Computed values

| crystal | space group | system | functional | cell volume per atom [Å³/atom] | experiment |
|---|---|---|---|---|---|
| Al1 Ga1 La1 Y1 | Amm2 | - | SCAN | 26.6 | - |
| Y2SnN | R-3m | - | rev-vdW-DF2 | 20.9 | - |
| ordered GaTe0.5S0.5 | P63mc | pressurized to 1 GPa | DFT-LDA | 24.0 | - |
| BeO | P42/mnm | +1.2% biaxial strain in the (100) plane | PET-OMat-S+D3(BJ) (machine-learned potential) | 7.3 | unstrained BeO (P42/mnm): volume = 6.97 Å³/atom (diffraction) |
| ordered ZrMoAl0.75Ga0.25 | Amm2 | - | mBEEF | 17.8 | - |
| Hf1 S2 | Pca21 | - | GGA-PBEsol | 19.1 | - |
| MgFePt2 | P4/mmm | +0.5% biaxial strain in the (001) plane | r²SCAN | 14.8 | - |
| Au2 Ba1 In2 Mg1 | P-3m1 | - | r²SCAN | 26.0 | - |
| Cd1 Cl6 In2 Pb1 | R3 | - | vdW-DF | 33.1 | - |
| ordered Ge0.375Si0.625 | P-4m2 | biaxially strained by +1.2% in the (110) plane | rev-vdW-DF2 | 21.8 | - |
| hexagonal OsB2 | - | - | DFT-LDA | 8.9 | OsB2 (Pmmn): volume = 9.14 Å³/atom (diffraction) |
| Cu2 Ga1 La1 Ti1 | I-4m2 | - | GGA-PBEsol | 18.0 | - |